Simulation summary

r2SCAN meta-GGA run on CrCuTe4 [P2/m] finished: magnetization M = 0.49 Bohr magnetons per atom
DFT (PBEsol) run on R-Nb2O5 [C2/m], -2% uniaxial strain along [010] finished: energy difference ΔE with respect to the unstrained lattice = 3.989 meV/atom, axial stress under uniaxial loading (tensile positive) = -4.493 GPa
PET-OMat-S (machine-learned potential) run on LuScN2 [P3m1] finished: cell volume per atom = 12.5 Å3/atom
r2SCAN+rVV10 run on VW2 [C2/m] finished: ΔH_f = -0.10 eV/atom
PET-MAD-S 1.6 (machine-learned potential) run on MoNbSi [Ima2] finished: bulk modulus B_0 = 187 GPa
r2SCAN meta-GGA run on CSi7 [P-4m2], -0.8% biaxial strain in the (110) plane finished: average DOS within approximately ±0.2 eV of the Fermi level = 0.026 states/eV per atom, energy difference ΔE with respect to the unstrained lattice = 1.520 meV/atom, ⟨σ_∥⟩ (tension positive) = -1.769 GPa
HISS+SOC run on PbSn3Se4 [Cmmm] finished: cell volume per atom = 27.4 Å3/atom
r2SCAN+SOC run on AuCu5Pt2 [I4/mmm] finished: average DOS within approximately ±0.2 eV of the Fermi level = 0.348 states/eV per atom
r2SCAN meta-GGA run on Ge2Ir [Pnnm] finished: total EPC strength λ = 0.590, 300 K electron mean free path = 4.857 nm
AFQMC run on F3HNa4 [Pm-3m] finished: cell volume per atom = 12.6 Å3/atom
PBEsol+DMFT run on BaCoMnP2 [I-4m2] finished: long-time d-shell moment in the paramagnet (maximum over sites) = 0.520 Bohr magnetons, maximum short-time (τ = 0) d-shell moment = 2.018 Bohr magnetons, quasiparticle mass enhancement = 1.443
LDA (VWN) run on Mn2RuGa3 [P4/mmm] finished: calculated band-gap energy = 0.00 eV
vdW-DF-cx run on ZnSnAs2 [R3m] finished: average DOS within approximately ±0.2 eV of the Fermi level = 0.059 states/eV per atom
MS0 run on AgCa2In [P4/mmm] (remark: doubtful) finished: average band velocity magnitude at E_F = 6.065 10⁵ m/s
r2SCAN+SOC run on kesterite Cu2S4SnZn finished: cell volume per atom = 19.8 Å3/atom; vs experimental value: volume = 20.02 Å³/atom (293 K, diffraction)
DFT-LDA run on CsI3Na2 [P-3m1] finished: θ_D from the mean sound velocity = 143.8 K